DFT results

Ru1 Si2 Y2 in #127 by PET-OMAD-S (machine-learned potential) -> atomic volume 18.6 Å3/atom
hexagonal diamond silicon, +1.5% (0001) biaxial strain by rMS-RPBEl -> atomic volume 20.9 Å3/atom [measured: unstrained Si (Fd-3m): volume 20.02 Å³/atom (diffraction)]
NaCl-type silver iodide by PET-OMat-S (machine-learned potential) -> atomic volume 29.0 Å3/atom [measured: AgI (P6mm): volume 34.45 Å³/atom (diffraction)]
Ag1 As1 Cs2 in #63, +1.5% (001) biaxial strain by r2SCAN+D4 -> atomic volume 37.0 Å3/atom
Ge4 O9 Zn1 in #5 by BLYP+D3(BJ) -> atomic volume 12.0 Å3/atom
Ta5Sn in Cmmm by MACE-MPA-0 (machine-learned potential) -> atomic volume 18.7 Å3/atom
B1 In4 P3 Sb2 in #8 by PET-MAD-S 1.6+D3(BJ) (machine-learned potential) -> atomic volume 25.1 Å3/atom
BaMg2O3 in Immm, at 8 GPa by DFT-PBEsol -> atomic volume 12.3 Å3/atom
Ba1 Ca1 Li2 Zn2 in #164 by DFT-PBEsol -> atomic volume 26.1 Å3/atom
Al2 As3 In2 Sb1 in #160, ε_[1-100] = +2%, uniaxial by HISS -> atomic volume 26.9 Å3/atom
C3Si7 in R3m by hybrid DFT (HSE06) (remark: doubtful: this method may have relaxed the cell to another structure than the given one) -> atomic volume 14.2 Å3/atom
aluminum in #225, ε_[111] = -3.6%, uniaxial by WC (remark: doubtful: the k-mesh, or the interpolation on it, may be too coarse) -> atomic volume 15.9 Å3/atom [measured: unstrained Al (Fm-3m): volume 16.41 Å³/atom (diffraction)]